DFT results

lanthanum zirconium oxide (La₄Zr₃O₁₂) [No. 148], under biaxial strain of -1.6% in the (101̄0) plane
functional: PBE
lattice constant c: 26.52 Å
crystallographic density Dx: 6.481 g/cm³
⟨dNN⟩: 2.145 Å
shortest O–X distance (X in the first shell): 2.049 Å
d_max from O to its first coordination shell: 2.442 Å
strain along the (101̄0) plane normal: 1.223 %

In2GaAl2N5 [R3m]
functional: PBE+D3
remark: doubtful: it includes the strain energy of another functional's geometry
heat of formation: -0.58 eV/atom

Nb₂SSe₃ [No. 187], under biaxial strain of +1.5% in the (0001) plane
functional: PBE+D3(BJ)
strain-induced change in total energy: 5.711 meV/atom
mean in-plane stress σ∥ (positive = tensile): 2.833 GPa

indium aluminum arsenide (In₃Al₂As₅) [No. 8], under biaxial strain of -0.75% in the (001) plane
functional: SevenNet-0 (machine-learned potential)
volume: 26.8 Å³ per atom

intermetallic LaIn₂ [No. 74]
functional: PBEsol
mean density of states in a window of roughly ±0.2 eV centred on EF: 0.735 states/eV per atom

Mo2WN3 [Cmc21]
functional: MACE-MPA-0 (machine-learned potential)
remark: without LO-TO splitting
maximum zone-center phonon frequency (no LO-TO splitting): 632 1/cm

intermetallic NiCu₄Al₂ [No. 160]
functional: PET-OMat-S (machine-learned potential)
VRH shear modulus G: 44.23 GPa
Young's modulus (Voigt–Reuss–Hill average): 118.9 GPa
elastic tensor component C11: 186.3 GPa
elastic tensor component C12: 94.93 GPa
elastic tensor component C13: 84.46 GPa
elastic tensor component C33: 247.2 GPa

SnGeSi₄N₈ [No. 6]
functional: GFN1-xTB (tight binding)
direction-averaged hole mass mh (harmonic mean): 2.148 m0
VRH shear modulus G: 67.04 GPa
Young's modulus (Voigt–Reuss–Hill average): 172.9 GPa
Poisson's ratio (Hill): 0.290
empirically estimated Vickers hardness: 10.12 GPa

zirconium tin sulfide (ZrSn₃S₈) [No. 166], uniaxially strained by -1% along [0001]
functional: PBE
direction-averaged hole mass mh (harmonic mean): 0.976 m0
strain-induced change in total energy: 0.600 meV/atom
axial stress under uniaxial loading (tensile positive): -0.709 GPa

SnCSi [C2/m]
functional: PET-OMat-S (machine-learned potential)
bulk elastic modulus: 104 GPa

Zr₅Se₆Te₄ [No. 156]
functional: rev-vdW-DF2
mean density of states in a window of roughly ±0.4 eV centred on EF: 0.255 states/eV per atom

tungsten molybdenum nitride (WMoN₂) [No. 9], under biaxial strain of +0.5% in the (010) plane
functional: MACE-MPA-0 (machine-learned potential)
remark: doubtful
volume: 10.0 Å³ per atom

ruthenium cobalt silicide (RuCoSi₂) [No. 4]
functional: PBE
mean density of states in a window of roughly ±0.2 eV centred on EF: 0.553 states/eV per atom
degree of spin polarisation around EF: -12.43 %
largest on-site spin moment: 0.572 Bohr magnetons

ZrHfSe₂Te₂, isolated sheet
functional: PBE
unit-cell parameter a: 3.875 Å
unit-cell edge length b: 6.711 Å
⟨dNN⟩: 2.757 Å
thickness t measured between outermost atomic centres: 3.698 Å

Al₄P₃As [No. 25]
functional: LDA
heat of formation: -0.57 eV/atom

lithium barium gallium phosphide (LiBaGaP₂) [No. 119]
functional: RPBE
volume: 22.4 Å³ per atom

SnGeSiO6 [P2]
functional: HSE06
calculated E_gap: 4.53 eV

Au5Sn [R32], -1.5% uniaxial strain along [1-100]
functional: PBE
mean ε_trans: 0.642 %

intermetallic PrMnCo [No. 46], (001) in-plane biaxial strain of +2.4%, no out-of-plane cell relaxation
functional: PBE
⟨dNN⟩: 2.662 Å
shortest Mn–X distance (X in the first shell): 2.427 Å
d_max from Mn to its first coordination shell: 2.626 Å

molybdenum phosphide [No. 194]
functional: PBE
volume: 14.5 Å³ per atom
measured: MoP (P-6m2): volume 14.35 Å³/atom (diffraction)

Cu3Au-type Ni₃Pt
functional: MEAM (force field)
frequency of the lowest Γ-point optical mode (negative values denote imaginary frequencies): 161.1 1/cm

GePb₃ [No. 10]
functional: optB88-vdW
heat of formation: 0.10 eV/atom

intermetallic Fe₂PtPdNi₄ [No. 47], under biaxial strain of -1% in the (001) plane
functional: PBEsol
mean density of states in a window of roughly ±0.2 eV centred on EF: 0.824 states/eV per atom
degree of spin polarisation around EF: -60.75 %
largest on-site spin moment: 2.968 Bohr magnetons
strain-induced change in total energy: 2.364 meV/atom
mean in-plane stress σ∥ (positive = tensile): -3.071 GPa

tungsten ditelluride, isolated sheet, isotropic in-plane strain of -0.8%
functional: PBE0@PBE
calculated E_gap: 2.35 eV

indium gallium aluminum oxide (InGa₂AlO₆) [No. 146], under biaxial strain of +2% in the (0001) plane
functional: HSE06@PBE
calculated E_gap: 3.67 eV

cadmium lead telluride (Cd₅PbTe₆) [No. 12]
functional: PW91
remark: doubtful: it includes the strain energy of another functional's geometry
heat of formation: -0.31 eV/atom

SbGa₂AlN₄ [No. 6]
functional: PBEsol
mean density of states in a window of roughly ±0.2 eV centred on EF: 0.067 states/eV per atom

GaIn₃Se₃S [No. 156], under biaxial strain of +0.8% in the (0001) plane
functional: PET-OMAD-S+D3(BJ) (machine-learned potential)
volume: 25.7 Å³ per atom

Ge₃Si₃N₈ [No. 159], under biaxial strain of +2% in the (0001) plane
functional: PBEsol
volume: 11.7 Å³ per atom

Ga2AlP3 [Cmc21]
functional: PBEsol
volume: 20.2 Å³ per atom

titanium tantalum niobium nitride (Ti₂TaNb₂N₅) [No. 12], under biaxial strain of +2% in the (010) plane
functional: vdW-DF2
mean density of states in a window of roughly ±0.2 eV centred on EF: 0.442 states/eV per atom

R8 germanium [No. 148]
functional: GFN1-xTB (tight binding)
mean density of states in a window of roughly ±0.2 eV centred on EF: 0.094 states/eV per atom
VRH shear modulus G: 34.20 GPa
Young's modulus (Voigt–Reuss–Hill average): 86.18 GPa
E − E_lonsdaleite: 147.1 meV/atom
Poisson's ratio (Hill): 0.260
empirically estimated Vickers hardness: 5.164 GPa
measured: Ge (Fd-3m): shear modulus 52 GPa (300 K, sqrt(C44(C11-C12)/2) from single-crystal constants), Young's modulus 131.6 GPa (isotropic aggregate from single-crystal elastic constants), Poisson's ratio 0.207 (isotropic average of measured elastic constants), Knoop hardness 7.65 GPa